DFT results

Q: What does PBE give for cubic caesium lead bromide (remark: doubtful: it includes the strain energy of another functional's geometry)?
A: The energy relative to the Pnma structure is 17.29 meV/atom.

Task: estimate the PET-MAD-S 1.6 (machine-learned potential) result for orthorhombic ZrSi (zirconium monosilicide) [Cmmm, No. 65].
Answer: energy relative to the Pnma structure 437.9 meV/atom

Task: estimate the PBE+rVV10L+U result for orthorhombic Co2CaO4 [Cmcm, No. 63] (remark: doubtful: it includes the strain energy of another functional's geometry).
Answer: energy relative to the Pnma structure 113.6 meV/atom

Task: estimate the PBEsol result for CoAs [P63mc].
Answer: energy relative to the Pnma structure 390.6 meV/atom, Poisson's ratio (Hill average) 0.373, longitudinal speed of sound in a polycrystal 4.719 km/s, transverse speed of sound in a polycrystal 2.124 km/s and elastic Debye temperature 294.2 K
Experiment gives CoAs (orthorhombic MnP-type, Pnma) a Debye temperature of 397 K (single crystal, calorimetric, heat capacity).